Calculated properties

At the HSE06 level, the point defect Bi$_{\mathrm{As}}$ (site 2 of 6) in ordered In$_{0.375}$Ga$_{0.625}$P$_{0.25}$As$_{0.75}$ (Cm) (1 in 18) (remark: doubtful: the cell isn't fully relaxed) shows a theoretical widest gap near the Fermi level of 0.539 eV and a theoretical gap between filled and empty levels of 0.539 eV.

At the PET-MAD-S 1.6 (machine-learned potential) level, Cd substituting for Al (next to 6 Al and 8 Ni) in PtNi2CuAl4 (P4mm) (1 in 16) shows a substitution energy of 1.47 eV.

According to LDA, chalcopyrite AgGaS$_{2}$ has a bulk modulus of 79 GPa. In experiments on AgGaS2 (I-42d), the bulk modulus is 60 GPa (give or take 8, by high-pressure x-ray diffraction).

At the MACE-MPA-0 (machine-learned potential) level, the neutral point defect C$_{\mathrm{i}}$ in Ag$_{12}$Zn$_{3}$Ga (P4/mmm) (32-atom cell, from the pure elements) shows a defect formation energy of 3.37 eV.

At the LDA level, ScAgGe (P$\bar{6}$2m) shows a density of states within about 0.2 eV of the Fermi level of 0.192 states/eV per atom.

At the PET-OMat-S (machine-learned potential) level, LaAg$_{2}$Zn (R$\bar{3}$m) shows a lowest optical phonon at the zone centre (negative if imaginary) of 17.26 cm⁻¹.

According to PBEsol, the Mg$_{5}$Zn$_{4}$(100) surface (I4/mmm) (4.4 Å film) has a work function of 3.72 eV.

At the r2SCAN level, the neutral point defect v$_{\mathrm{Pt}}$ in Rb$_{2}$PtH$_{4}$ (P4$_{2}$/mnm) (56-atom cell) shows a largest shift of a host atom of 2.482 Å.

At the r²SCAN+rVV10 level, Sn$_{3}$TeSe$_{3}$ (P2$_{1}$/m) shows a density of states within about 0.4 eV of the Fermi level of 0.346 states/eV per atom.

At the r2SCAN level, WSi (P4/nmm) shows a density of states within about 0.2 eV of the Fermi level of 0.229 states/eV per atom and a mean Fermi velocity of 4.989 10⁵ m/s.

At the LDA level, the Zn$_{6}$S$_{5}$Se(10$\bar{1}$0) surface (P31m) (17.2 Å film) shows an electron affinity of 4.01 eV.

According to r²SCAN+D3(BJ), NH4At (P-43m) has a volume of 14.1 Å³/atom.

According to r²SCAN+SOC, the point defect In$_{\mathrm{Ga}}$ (site 3 of 3) in La$_{2}$IrPt$_{3}$Ga$_{4}$ (C222) (1 in 12) (remark: doubtful: it includes the strain energy of another functional's geometry) has a substitution energy of 0.95 eV.

At the PET-OMAD-S (machine-learned potential) level, Al$_{3}$AsSb$_{2}$ (I$\bar{4}$m2) shows an elastic constant C44 of 39.12 GPa, a Poisson's ratio (Hill average) of 0.267, a Vickers hardness (empirical estimate) of 4.543 GPa, a longitudinal speed of sound in a polycrystal of 4.801 km/s, a transverse speed of sound in a polycrystal of 2.708 km/s and an elastic Debye temperature of 299.2 K.

According to AM05, the point defect Sc$_{\mathrm{Mg}}$ in hexagonal MgB$_{2}$ (1 in 24) (remark: doubtful: it includes the strain energy of another functional's geometry) has a substitution energy of -2.20 eV.

At the HSE12s level, ScRhSi$_{3}$ (Cmmm) shows a density of states within about 0.2 eV of the Fermi level of 0.306 states/eV per atom.

At the LDA level, the Cr$_{3}$C$_{2}$(0001) surface (R$\bar{3}$c) (9.1 Å film) shows a work function of 5.90 eV.

According to HSE06, K$_{2}$OsO$_{2}$F$_{4}$ (C2/m) (remark: doubtful: two programs disagree under PBEsol) has a volume of 15.6 Å³/atom.

According to B1WC, the point defect Re$_{\mathrm{Mn}}$ in MnI$_{4}$ (P$\bar{1}$) (1 in 6) has a net spin moment of the cell of 18 μB and a largest spin moment on one atom of 3.957 μB.

According to PBEsol+DMFT, the neutral point defect Co$_{\mathrm{Hf}}$ in L21 HfCo$_{2}$Ga (32-atom cell) has a largest lasting moment of a d shell in the paramagnet of 1.654 μB and a largest instantaneous moment of a d shell of 1.902 μB.

According to BLYP, Hf$_{2}$PtPdGe$_{2}$ (Cm) has a theoretical band gap of 0.92 eV.

According to HSE06, Ga$_{3}$N$_{2}$P (P3m1) has a density of states within about 0.4 eV of the Fermi level of 0.041 states/eV per atom.

At the optPBE-vdW level, the neutral point defect v$_{\mathrm{Rh}}$ in La$_{2}$Rh$_{3}$Zn (R$\bar{3}$m) (24-atom cell, from the pure elements) shows a defect formation energy of 1.84 eV.

At the PBEsol level, the (101) surface of Hf2MoSi2 (P4/mbm) (11.4 Å film) shows a density of states within about 0.2 eV of the Fermi level of 0.517 states/eV per atom.